formula, space group, theory, shear modulus [GPa], Young's modulus [GPa], Poisson ratio, density [g/cm³], hydrostatic bulk modulus [GPa], universal anisotropy index, measured
Ni1 Pt1 Sr2, #160, r²SCAN+rVV10, 13.9, 36.4, 0.31, 5.87, 28.7, 5.3, -
Se1 Sn1 Te1, #12, r²SCAN+rVV10, 15.3, 39.0, 0.28, 6.09, 22.7, 3.4, -
Au2 In1 La1, #59, r²SCAN, 12.0, 34.3, 0.43, 11.4, 72.4, 7.1, -
Al3 La9 O2, #164, r²SCAN, 30.8, 76.6, 0.24, 5.85, 49.6, 0.03, -
Ca2Pd3O8, R-3m, r²SCAN, 47.3, 126, 0.34, 5.24, 127, 0.50, -
YRhGaAl4, P4/mmm, r²SCAN, 69.5, 169, 0.22, 4.90, 101, 0.12, -
In1 Pt5 Te1, #123, r²SCAN, 42.7, 119, 0.39, 16.3, 177, 0.95, -
Bi2 O1 S2, #12, r²SCAN+rVV10, 17.2, 43.8, 0.27, 7.11, 29.1, 3.9, -
Cu1 Ga5 Ti6, #65, r²SCAN, 65.6, 168, 0.28, 6.34, 125, 1.2, -
Pt1 Ru6 Ta5, #71, r²SCAN, 101, 271, 0.34, 15.2, 276, 0.19, -
Ba3CaMg2, P4/mmm, r²SCAN, 9.5, 23.3, 0.23, 3.00, 14.4, 1.6, -
HfNb2, I4/mmm, r²SCAN, 27.1, 76.4, 0.41, 10.4, 140, 5.4, -
molybdenum tetraphosphide, #15, r²SCAN, 105, 254, 0.21, 4.48, 141, 0.67, -
Sc2Rh3Pt3, Pmmm, r²SCAN, 109, 280, 0.28, 13.4, 214, 0.39, -
Cu1 H1 O5 S1 Tl1, #11, r²SCAN+rVV10, 15.0, 40.6, 0.35, 5.61, 43.0, 2.4, -
CaSnO3, C2/c, r²SCAN, 78.8, 204, 0.30, 5.49, 166, 0.19, "CaSnO3 (Pnma): shear modulus = 88 GPa (powder, ultrasonic interferometry), bulk modulus = 163 GPa (high-pressure diffraction); CaSnO3 (perovskite type, Pnma): density = 5.572 g/cm³ (X-ray cell volume)"